Task: estimate the WC result for the (112̄0) face of B₃As₂Sb (space group P3m1) (3.5-Å-thick slab).
Answer: electron affinity 3.94 eV

Task: estimate the PET-MAD-S 1.6 (machine-learned potential) result for the (112̄0) face of 2H-copper indium oxide (5.0-Å-thick slab).
Answer: surface energy 1.11 J/m2

Q: What does vdW-DF give for MoSSe (space group Cm)?
A: The calculated smallest direct gap is 1.415 eV.

In the lab, Cs2PtCl6 (Fm-3m) shows an optical gap of 2.16 eV (powder).
Task: estimate the r²SCAN0 result for cesium chloroplatinate (space group Fm3̄m).
Answer: calculated widest gap near the Fermi level 4.467 eV and calculated gap between filled and empty levels 4.467 eV

Q: What does GGA-PBE give for a sheet of Ge4H (with F for the outermost H)?
A: The electron affinity is 6.94 eV.

In experiments on ZrO2 (phase not stated), the electron affinity is 2.07 eV.
Task: estimate the HSE06@PBE result for the (001) face of baddeleyite (zirconium dioxide) (5.3-Å-thick slab).
Answer: electron affinity 2.45 eV

Task: estimate the PET-MAD-S 1.6 (machine-learned potential) result for In at the Ge position (In_{Ge}) in WGeSi (space group I4mm) (1 out of 9).
Answer: substitution energy 1.31 eV

Task: estimate the r²SCAN+D3(BJ)-ATM result for ordered Zn₂Sn₀.₅Si₀.₅O₄ (space group F4̄3m).
Answer: hole mass (harmonic mean over directions) 2.376 m_e and highest zone-centre vibration of the computed cell 783.5 cm⁻¹

When BP (F-43m) is measured, the smallest direct gap is 4.25 eV (film, photo- and electroreflectance).
Q: What does HSE06 give for the (110) face of zincblende boron phosphide (6.4-Å-thick slab)?
A: The calculated smallest direct gap is 2.357 eV.

Task: estimate the r²SCAN+D3(BJ) result for a 2D form of TaSnS₃Se (space group Pm) (layer count 1).
Answer: energy of formation -0.72 eV/atom

Task: estimate the MACE-MPA-0 (machine-learned potential) result for the (112̄0) face of RbO₃Br (space group R3m) (9.2-Å-thick slab).
Answer: surface energy 0.17 J/m2

Task: estimate the WC result for a (110)-oriented film of ordered Sc₀.₅In₀.₅N (approx. thickness: 9 Å, orientation: {100} (parent cubic basis)) (remark: doubtful: the gap is so narrow that the bands may be crossed or inverted).
Answer: calculated band gap 0.10 eV